First-principles data

* SnSi5Ge6 (space group No. 156), (0001) in-plane biaxial strain of -1.5%: PBEsol elastic strain energy 5.473 meV per atom, average in-plane stress (tensile positive) -2.592 GPa
* Ni3SeO6 (space group R3): PBEsol volume per atom 9.6 Å3/atom
* GeSi7 (space group P-43m), -2.25% biaxial strain in the (001) plane: LDA (remark: without LO-TO splitting) maximum zone-center phonon frequency (no LO-TO splitting) 518 cm⁻¹
* trigonal Te (space group No. 152): r2SCAN electron band mass 0.09 mₑ [lab value: electron mass 0.08 m_e]
* HfO2 (space group No. 137): GW (G0W0 from PBE) calculated energy band gap 6.17 eV [lab value: HfO2 (phase not stated): band gap 5.8 eV (approximate value)]
* Cu2WS4 (space group No. 111), +3% biaxial (001) strain at constant perpendicular cell length: PBE0 calculated energy band gap 2.90 eV [lab value: unstrained Cu2WS4 (I-42m): band gap 2.1 eV (powder, diffuse reflectance)]
* ordered Sn0.5Ge0.5Se0.5Te0.5 (space group No. 6), [100], [010] shear strain component = +1.8%: LDA (remark: doubtful: the gap is so narrow that the bands may be inverted) electron band mass 0.19 mₑ
* 3C-SiC (space group F-43m): vdW-DF-C09 volume per atom 10.6 Å3/atom [lab value: volume 10.35 Å³/atom (diffraction)]
* Sn3PbSe2Te2 (space group No. 139), (001) in-plane biaxial strain of +1.5%: LDA volume per atom 29.2 Å3/atom
* ScSbSeTe2, nanosheet, in-plane strain: -2.4%, biaxial: PBEsol (remark: doubtful) ionization energy 5.55 eV
* AuHg3 (space group No. 194): PBE+D3(BJ) unit-cell edge length a 5.914 Å, lattice parameter c 5.695 Å, crystallographic density D_x 15.38 g/cm³, average distance from each atom to its closest neighbor 2.943 Å
* Li2CuTeS3I (space group No. 8), (010) in-plane biaxial strain of +2%: PBE electron band mass 0.41 mₑ
* SnSi2O6 (space group No. 5), uniaxial strain ε = -1.5% along [100]: PBE volume per atom 14.8 Å3/atom
* Li2PtGa (space group No. 216), (110) in-plane biaxial strain of +3%: PBEsol crystallographic density D_x 8.199 g/cm³, average distance from each atom to its closest neighbor 2.585 Å, shortest Pt nearest-neighbour distance 2.598 Å, longest Pt–X distance (X = first-shell neighbor) 2.678 Å, out-of-plane strain normal to (110) -2.233 %
* Ta2SSe3 (space group Cm): TPSS (remark: doubtful: the average over energy may be far from the value at the Fermi level itself, and can even change the other way) near-Fermi-level density of states (DOS, window half-width ≈ 0.4 eV) 0.611 states/eV per atom
* Lu2O2Se (space group P-3m1): GW (G0W0 from PBE) (remark: doubtful) calculated smallest direct gap 3.398 eV